Relaxed structures from a DFT study of vanadium (V, which isn't a vacancy) on Si's site in Si2CN4 (Aea2)

They can include metastable forms and reference structures, such as a clean host or a free molecule. Learned potentials proposed many of the starting structures, and made any amorphous part.

A periodic cell (C12N48Si23V, net moment 1 μB), relaxed in DD-RSH-CAM with forces of up to 0.14 eV/Å left:
84
Lattice="10.9346 0 0 5.4673 -6.963 -7.2743 5.4673 6.963 -7.2743" pbc="T T T"
C 10.848 -0.146 -14.317
C 16.401 0.014 -14.348
N 13.878 -1.154 -11.876
N 19.348 -1.172 -11.927
C 13.669 0.02 -11.902
C 19.146 0.003 -11.928
N 13.458 1.193 -11.886
N 18.942 1.176 -11.889
Si 7.716 -4.153 -9.72
Si 13.155 -4.147 -9.687
Si 10.426 -2.806 -9.696
Si 15.883 -2.828 -9.704
Si 11.459 2.833 -9.689
Si 16.941 2.789 -9.693
Si 8.711 4.137 -9.664
Si 14.214 4.148 -9.674
N 10.746 -1.161 -9.489
C 10.942 0.014 -9.501
C 16.421 -0.026 -9.491
N 16.614 1.148 -9.494
N 11.137 1.189 -9.471
N 16.229 -1.2 -9.443
N 17.132 -3.783 -9.009
N 11.658 -3.743 -8.928
N 8.927 -3.203 -8.94
N 14.397 -3.227 -8.917
N 7.498 3.175 -8.917
N 12.958 3.229 -8.932
N 15.701 3.699 -8.928
N 10.226 3.766 -8.924
Si 11.474 -4.135 -7.263
Si 8.76 -2.808 -7.274
Si 14.159 -2.774 -7.269
Si 7.687 2.798 -7.253
Si 13.122 2.836 -7.269
Si 15.885 4.034 -7.26
Si 10.397 4.163 -7.261
V 5.925 -4.189 -7.248
N 13.69 -1.164 -7.153
N 5.385 -5.914 -7.054
N 11.12 -5.772 -7.055
N 8.41 -1.175 -7.07
C 8.258 0.005 -7.07
C 13.584 0.021 -7.118
N 10.748 5.8 -7.053
N 8.113 1.186 -7.026
N 13.466 1.204 -7.049
N 5.39 5.631 -6.998
N 12.972 -3.759 -6.5
N 7.546 -3.731 -6.489
N 10.256 -3.186 -6.505
N 15.641 -3.052 -6.454
N 6.17 3.096 -6.498
N 11.627 3.22 -6.508
N 14.372 3.74 -6.511
N 8.889 3.789 -6.51
Si 14.221 4.148 -4.853
Si 7.678 -4.121 -4.824
Si 13.136 -4.147 -4.834
Si 4.906 -2.774 -4.784
Si 10.414 -2.808 -4.835
Si 6.019 2.808 -4.817
Si 11.476 2.828 -4.842
Si 8.738 4.168 -4.842
N 10.76 -1.168 -4.615
C 10.949 0.01 -4.636
N 11.138 1.187 -4.616
N 5.228 -1.15 -4.472
C 5.461 0.016 -4.527
N 5.692 1.182 -4.529
N 11.632 -3.766 -4.078
N 6.16 -3.739 -4.083
N 8.909 -3.182 -4.069
N 7.519 3.221 -4.075
N 12.996 3.201 -4.107
N 4.788 3.769 -4.088
N 10.241 3.774 -4.096
N 3.412 -3.206 -4.05
C 2.738 -0.011 -2.207
C 8.234 0.001 -2.203
N 2.6 1.174 -2.22
N 8 1.168 -2.219
N 2.874 -1.194 -2.149
N 8.47 -1.167 -2.147

A periodic cell (C12N48Si23V, charge -1, net moment 2 μB), relaxed in DD-RSH-CAM:
84
Lattice="10.9346 0 0 5.4673 -6.963 -7.2743 5.4673 6.963 -7.2743" pbc="T T T"
C 16.393 0.023 -14.36
C 10.795 -0.219 -14.224
N 19.376 -1.167 -11.95
N 13.882 -1.137 -11.899
C 13.662 0.037 -11.871
C 19.153 0.004 -11.94
N 18.921 1.171 -11.886
N 13.444 1.205 -11.795
Si 7.702 -4.136 -9.737
Si 13.17 -4.134 -9.688
Si 10.429 -2.805 -9.703
Si 15.902 -2.841 -9.713
Si 11.461 2.85 -9.706
Si 16.945 2.788 -9.698
Si 8.705 4.14 -9.659
Si 14.231 4.153 -9.668
N 10.744 -1.151 -9.52
N 16.192 -1.188 -9.471
C 10.94 0.025 -9.521
C 16.406 -0.021 -9.506
N 11.134 1.202 -9.482
N 16.616 1.152 -9.5
N 17.137 -3.78 -9.083
N 11.668 -3.733 -8.932
N 8.941 -3.215 -8.947
N 14.407 -3.228 -8.916
N 7.501 3.162 -8.916
N 12.959 3.241 -8.937
N 15.711 3.693 -8.923
N 10.227 3.773 -8.925
Si 11.482 -4.121 -7.264
Si 8.753 -2.857 -7.266
Si 14.164 -2.755 -7.264
Si 7.696 2.768 -7.256
Si 13.125 2.842 -7.275
Si 15.918 4.018 -7.253
Si 10.39 4.167 -7.265
V 5.868 -4.256 -7.239
N 13.589 -1.162 -7.223
C 13.528 0.022 -7.155
N 11.116 -5.764 -7.074
N 8.412 -1.201 -7.091
C 8.281 -0.022 -7.087
N 13.448 1.207 -7.056
N 10.734 5.81 -7.059
N 8.166 1.166 -7.041
N 16.129 -6.01 -6.923
N 5.502 5.554 -6.927
N 7.605 -3.788 -6.474
N 12.978 -3.762 -6.504
N 10.281 -3.162 -6.509
N 6.172 3.017 -6.504
N 11.63 3.237 -6.518
N 14.386 3.733 -6.528
N 8.882 3.787 -6.518
N 15.614 -2.948 -6.439
Si 14.242 4.148 -4.875
Si 8.739 4.185 -4.853
Si 7.684 -4.102 -4.831
Si 13.142 -4.142 -4.838
Si 10.421 -2.795 -4.837
Si 4.89 -2.746 -4.792
Si 6.035 2.796 -4.816
Si 11.485 2.851 -4.847
N 10.77 -1.152 -4.609
C 10.955 0.026 -4.644
N 11.14 1.203 -4.641
N 5.734 1.178 -4.475
N 5.185 -1.133 -4.358
C 5.459 0.021 -4.449
N 11.637 -3.756 -4.08
N 6.158 -3.711 -4.092
N 8.922 -3.168 -4.06
N 7.528 3.233 -4.077
N 13.019 3.205 -4.14
N 4.802 3.764 -4.097
N 10.243 3.798 -4.119
N 3.408 -3.211 -4.037
N 2.614 1.174 -2.26
C 2.733 -0.009 -2.218
C 8.251 0.009 -2.195
N 8.006 1.174 -2.229
N 2.852 -1.196 -2.134
N 8.493 -1.158 -2.126

A periodic cell (C12N48Si23V, charge -2, net moment 3 μB), relaxed in DD-RSH-CAM with forces of up to 0.12 eV/Å left:
84
Lattice="10.9346 0 0 5.4673 -6.963 -7.2743 5.4673 6.963 -7.2743" pbc="T T T"
C 16.39 0.027 -14.362
C 10.73 -0.267 -13.866
N 10.536 0.837 -13.513
N 19.367 -1.182 -11.94
N 13.85 -1.138 -11.901
C 13.66 0.043 -11.859
C 19.123 -0.013 -11.924
N 18.841 1.142 -11.856
N 13.477 1.214 -11.764
Si 7.69 -4.128 -9.732
Si 13.182 -4.123 -9.688
Si 10.436 -2.81 -9.708
Si 15.918 -2.84 -9.698
Si 16.949 2.8 -9.697
Si 11.476 2.854 -9.711
Si 8.723 4.132 -9.665
Si 14.239 4.148 -9.669
N 10.766 -1.153 -9.536
N 16.174 -1.169 -9.485
C 10.954 0.024 -9.532
C 16.4 -0.006 -9.504
N 11.14 1.202 -9.483
N 16.619 1.169 -9.482
N 17.137 -3.782 -9.127
N 8.951 -3.217 -8.954
N 11.676 -3.737 -8.939
N 14.405 -3.209 -8.924
N 7.507 3.174 -8.915
N 12.971 3.237 -8.931
N 15.722 3.709 -8.92
N 10.238 3.765 -8.919
Si 11.499 -4.115 -7.266
Si 8.759 -2.874 -7.264
Si 14.202 -2.763 -7.252
Si 7.701 2.765 -7.258
Si 13.131 2.837 -7.27
Si 10.396 4.164 -7.262
V 5.841 -4.496 -7.221
N 13.574 -1.172 -7.21
Si 15.932 4.04 -7.247
N 11.115 -5.762 -7.083
N 8.458 -1.196 -7.112
C 8.305 -0.022 -7.101
C 13.515 0.011 -7.148
N 8.177 1.167 -7.051
N 13.431 1.199 -7.054
N 10.73 5.813 -7.058
N 5.534 5.56 -6.951
N 7.654 -3.805 -6.473
N 12.998 -3.784 -6.507
N 10.311 -3.144 -6.515
N 6.175 3.004 -6.508
N 11.638 3.244 -6.508
N 14.396 3.729 -6.53
N 8.886 3.787 -6.515
N 15.628 -2.933 -6.448
Si 7.692 -4.095 -4.852
Si 14.251 4.138 -4.877
Si 13.155 -4.157 -4.838
Si 4.907 -2.771 -4.827
Si 10.43 -2.794 -4.839
Si 6.044 2.779 -4.817
Si 11.49 2.861 -4.833
Si 8.743 4.194 -4.849
N 10.767 -1.144 -4.607
C 10.949 0.034 -4.643
N 11.126 1.212 -4.639
N 5.742 1.169 -4.455
N 5.178 -1.143 -4.364
C 5.459 0.008 -4.445
N 13.043 3.177 -4.153
N 6.185 -3.69 -4.08
N 11.654 -3.742 -4.078
N 8.938 -3.168 -4.055
N 7.54 3.221 -4.083
N 4.815 3.76 -4.105
N 10.25 3.822 -4.123
N 3.431 -3.245 -4.032
N 2.883 -1.199 -2.165
C 2.741 -0.012 -2.221
C 8.257 0.012 -2.194
N 2.596 1.169 -2.233
N 8.046 1.185 -2.21
N 8.467 -1.161 -2.139

A periodic cell (C12N48Si23V, charge -3, net moment 4 μB), relaxed in DD-RSH-CAM with forces of up to 0.16 eV/Å left:
84
Lattice="10.9346 0 0 5.4673 -6.963 -7.2743 5.4673 6.963 -7.2743" pbc="T T T"
C 16.42 0.033 -14.341
N 19.366 -1.18 -11.947
C 19.155 -0.007 -11.929
N 18.917 1.158 -11.852
N 13.916 -1.135 -11.818
C 13.734 0.055 -11.773
N 13.527 1.222 -11.712
Si 7.703 -4.119 -9.701
Si 13.172 -4.148 -9.692
Si 15.932 -2.911 -9.665
Si 10.45 -2.787 -9.711
Si 16.939 2.77 -9.683
Si 11.469 2.894 -9.685
Si 14.214 4.118 -9.695
N 10.81 -1.133 -9.555
Si 8.714 4.149 -9.643
N 16.224 -1.222 -9.455
C 16.435 -0.056 -9.477
C 10.964 0.05 -9.549
N 16.651 1.124 -9.457
N 11.112 1.233 -9.498
N 17.135 -3.87 -9.103
N 8.961 -3.163 -8.959
N 11.674 -3.729 -8.933
N 14.397 -3.242 -8.928
N 7.496 3.185 -8.905
N 12.964 3.222 -8.901
N 15.699 3.681 -8.925
N 10.222 3.78 -8.881
N 15.458 -6.128 -7.428
Si 11.512 -4.102 -7.26
Si 8.812 -2.786 -7.273
Si 14.229 -2.805 -7.253
Si 13.128 2.809 -7.251
Si 15.907 4.073 -7.26
N 13.597 -1.197 -7.243
N 8.622 -1.085 -7.182
C 13.528 -0.018 -7.151
Si 7.699 2.831 -7.238
Si 10.407 4.174 -7.23
C 15.87 6.725 -7.215
N 11.121 -5.751 -7.068
V 5.941 -4.583 -7.088
C 8.377 0.068 -7.101
N 8.161 1.239 -6.982
N 13.439 1.172 -7.03
N 10.787 5.815 -7.029
N 5.425 5.617 -6.943
N 13.004 -3.783 -6.491
N 7.676 -3.632 -6.48
N 10.342 -3.123 -6.511
N 6.178 3.089 -6.504
N 11.633 3.218 -6.485
N 14.389 3.705 -6.518
N 8.89 3.839 -6.491
N 15.641 -2.942 -6.433
Si 7.59 -4.136 -4.913
Si 14.253 4.137 -4.872
Si 13.16 -4.149 -4.825
Si 10.4 -2.831 -4.817
Si 4.892 -2.742 -4.816
Si 6.046 2.818 -4.826
Si 11.503 2.83 -4.804
Si 8.758 4.21 -4.812
N 10.765 -1.178 -4.558
C 10.966 -0.004 -4.612
N 11.17 1.172 -4.632
C 5.41 0.05 -4.488
N 5.721 1.201 -4.534
N 5.091 -1.088 -4.381
N 11.643 -3.782 -4.07
N 8.912 -3.214 -4.066
N 7.537 3.235 -4.079
N 13.052 3.183 -4.131
N 4.819 3.779 -4.1
N 10.258 3.778 -4.099
N 6.182 -3.572 -4.01
N 3.416 -3.221 -4.011
N 7.928 1.139 -2.312
N 8.432 -1.188 -2.169
C 2.786 0.009 -2.196
C 8.198 -0.019 -2.245
N 2.71 1.195 -2.229
N 2.871 -1.184 -2.122
